DFT results

crystal, symmetry, case, experiment, functional, calculated VBM–CBM gap [eV]
WO2, -, two-dimensional crystal, -, hybrid DFT (HSE06), 1.97
L12 Pt3Zn, Pm-3m, cell parameters taken from Pt3Ag, -, rVV10, 0.00
Y5Al3N8, C2/m, -, -, LAK, 1.63
InGa2AlO6, R3, -, -, GW (G₀W₀@PBE), 4.47
Hf2N, P42/mnm, -1.2% biaxial strain in the (110) plane, -, DFT-PBEsol, 0.00
SnZnO2, P4mm, under an applied pressure of 2 GPa, -, DFT (LDA), 0.96
Cs4BiTaCl12, R-3m, -1% (0001) biaxial strain, -, PW91, 1.07
Nb3ReS8, P-6m2, under an applied pressure of 1.5 GPa, -, PBE+D3(BJ), 0.00
AlGe2TaO6, Fm-3m, -, -, mBJ, 2.88
WO3, Pm-3m, -, WO3 (P21/c): band gap = 2.6 eV (n-type), GW (G₀W₀@PBEsol), 1.03
moganite (SiO2), -, "+2% strain along the [001] axis, no transverse cell relaxation", "unstrained SiO2 (quartz, P3121): band gap = 9.0 eV (approximate)", DFT (r2SCAN), 6.48
Li2O, Fm-3m, -, band gap = 8.0 eV, GLLB-SC, 8.96
Sn3N4, P31c, -, "Sn3N4 (γ, spinel, Fd-3m): band gap = 1.55 eV", HSE06@PBE, 1.44
Ta3NbTi2C6, Pm, -, -, SCAN, 0.00
Sr2Zr2Bi3Cl3, Amm2, -, -, DFT-PBEsol, 0.00
W3S5Se, Cm, "(001) biaxial strain, ε∥ = +3%, ε⊥ = 0", -, HSE06@PBE, 1.10
PtNi3Ge4, R3, -, -, DFT-PBEsol, 0.00
ordered CdSe0.25Te0.75, P3m1, -2% (0001) biaxial strain, -, DFT (r2SCAN), 0.76
W3Re, Immm, "ε_[010] = -1.6%, uniaxial", "unstrained W3Re (A15, Pm-3n): band gap = 0 eV (a metal, no gap)", DFT-PBEsol, 0.00
Ag2Li2Ta3NbO12, R3, -, -, HSE06@PBE, 4.08
CaCdAsI, Pmm2, -, -, HSE06@PBE, 1.72
wurtzite BAs, P63mc, -, "BAs (zincblende, F-43m): band gap = 1.83 eV (single crystal, UV-Vis transmission)", DFT-PBE, 1.14
TiMoSe2Te2, Pm, at 1 GPa, -, PBE+D3(BJ), 0.00
α-Si3N4, P31c, +2% (0001) biaxial strain, "unstrained Si3N4 (P31c): optical gap = 5.6 eV (powder, diffuse reflectance edge)", HSE06@PBE, 5.70